Task: estimate the SG4 result for TaNi2Si2 (Fmmm).
Answer: volume per atom 12.6 Å3/atom

Task: estimate the PBEsol result for Pt2AuZn6 (C2/m).
Answer: volume per atom 14.2 Å3/atom

Q: What does r2SCAN+D3(BJ)-ATM give for Ba3Au3Ag2 (Cmcm)?
A: The volume per atom is 28.9 Å3/atom.

Q: What does PBEsol give for ScAl3Ir2CoNi (Cm)?
A: The volume per atom is 13.3 Å3/atom.

Q: What does PBEsol give for MgPb3S4 (C2/m)?
A: The volume per atom is 23.7 Å3/atom.

Q: What does r²SCAN give for Ni5Si2 (Cccm)?
A: The volume per atom is 10.8 Å3/atom.

Q: What does r2SCAN+rVV10 give for Ti2ZrNi4Si4 (Immm)?
A: The volume per atom is 13.1 Å3/atom.

Q: What does r2SCAN+D3(BJ) give for Ag8In2Sn (C2/m)?
A: The volume per atom is 18.3 Å3/atom.

Q: What does PET-MAD-S 1.6 (machine-learned potential) give for Au4LiPd2 (Immm)?
A: The volume per atom is 16.3 Å3/atom.

Q: What does r²SCAN give for Ag2ClBr (Fmm2)?
A: The volume per atom is 31.4 Å3/atom.

Q: What does r²SCAN give for MgAlGaHfO6 (R3)?
A: The volume per atom is 10.1 Å3/atom.

Measurements on In2S3 (R-3c) find a volume of 21.83 Å³/atom (diffraction).
Task: estimate the PBEsol result for indium sulphide (Fddd).
Answer: volume per atom 22.6 Å3/atom